Within r2SCAN+rVV10, TaSn3Te6Se2 in Pm is found to have a formation energy of -0.3 eV/atom. Within LAK, Ta3NbCo8Al4 in Pm-3m, no. 221 is found to have a density of states within about 0.4 eV of the Fermi level of 0.217 states/eV per atom, a spin polarisation near the Fermi level of 92.68 % and a largest spin moment on one atom of 1.268 μB. Within PBEsol+DMFT, CsCrTe2 in R3m, no. 160 is found to have a largest lasting moment of a d shell in the paramagnet of 3.482 μB and a largest instantaneous moment of a d shell of 3.667 μB. Within rev-vdW-DF2, a 2D slab of Hf3S2Se2Te2 in C2, no. 5 (1 layer thick) is found to have an electron affinity of 5.1 eV. Within AM05, the (001) CaNiIn2 surface in Cmcm, no. 63 (15.0 Å thick film) is found to have a density of states within about 0.2 eV of the Fermi level of 0.617 states/eV per atom. Within HSE, the (110) MgY2Sc surface in P4mm, no. 99 (7.4 Å thick film) is found to have a density of states within about 0.2 eV of the Fermi level of 1.339 states/eV per atom. Within r²SCAN, the (110) Ti3Cu2Ga surface in P4/mmm, no. 123 (5.9 Å thick film) is found to have a density of states within about 0.2 eV of the Fermi level of 1.160 states/eV per atom. A Cu_Mn center (site 1 of 2) in Ti4Mn3Rh in Pmmm, no. 47 (sublattice concentration 1/12) was studied in r2SCAN+rVV10 (remark: doubtful), where its substitution energy equals 0.6 eV. Within GGA-PBEsol, a C_B center in VW2B2 in P4/mbm, no. 127 (sublattice concentration 1/12) is found to have a density of states within about 0.4 eV of the Fermi level of 0.471 states/eV per atom. Within GGA-PBEsol, Pb3Sn2S4Se in I4mm, no. 107 is found to have a volume of 25 Å³/atom. Within GGA-PBEsol, Cu substituting for Au in ZrPd9Au2 in P4/mmm (1 in 4) is found to have a density of states within about 0.4 eV of the Fermi level of 0.858 states/eV per atom. A Zn_Ir center in Mn2IrCo2PtAl2 in P-4m2, no. 115 (sublattice concentration 1/4) was studied in GGA-PBEsol, where its substitution energy equals 1.3 eV. Within DFT-LDA, the (110) surface of SnSi3C2Ge2 in Fmm2 (4.9 Å film) is found to have an ionization energy of 4.8 eV. A Ti_Sn (q = 0) center in MgTi2Sn in P4/mmm, no. 123 (32-atom supercell) was studied in r²SCAN, where its density of states within about 0.4 eV of the Fermi level equals 0.992 states/eV per atom. A neutral O interstitial in VTaO4 in P2/c (24-atom cell) was studied in HISS (remark: doubtful), where its theoretical widest gap near the Fermi level equals 2.638 eV. Within HSE, a V_Li (q = 0) center in Li3SrNb4O12 in Im-3, no. 204 (relative to the pure elements, supercell of 40 atoms) (remark: doubtful: it includes the strain energy of another functional's geometry) is found to have a formation energy of 1.9 eV. Within HSE, an Au_Ag center in AgCu2 in Fd-3m, no. 227 (sublattice concentration 1/8) is found to have a density of states within about 0.4 eV of the Fermi level of 0.240 states/eV per atom. Ta2V2Cr3W5Mo4 in I-42m, no. 121 was studied in MACE-MPA-0 (machine-learned potential), where its transverse speed of sound in a polycrystal equals 2.716 km/s and its elastic Debye temperature equals 368.2 K. Within PET-OMAD-S (machine-learned potential), the (010) surface of Pb3Sn2S2Te3 in Cm (8.7 Å film) is found to have a surface energy of 0.3 J/m2. The (100) surface of YRhBi2 in P4/nmm (11.3 Å film) was studied in r²SCAN, where its surface energy equals 0.6 J/m2. The (0001) surface of Au3Cu in P63/mmc (11.7 Å film) was studied in WC, where its surface energy equals 1.3 J/m2. La4Sb3Bi in I4/mmm, no. 139 was studied in HSE (remark: doubtful: the average over energy may be far from the value at the Fermi level itself, and can even change the other way), where its density of states within about 0.4 eV of the Fermi level equals 0.092 states/eV per atom. the (101) IrNiSn4 surface in P4/mmm, no. 123 (10.9 Å thick film) was studied in HSE (remark: doubtful), where its work function equals 4.3 eV. Within MS2, a Ga_V center in α-vanadium pentoxide (sublattice concentration 1/8) is found to have a theoretical widest gap near the Fermi level of 1.128 eV and a theoretical gap between filled and empty levels of 1.128 eV. As measured, undoped V2O5 (Pmmn) has an optical gap of 2.31 eV (powder, diffuse reflectance).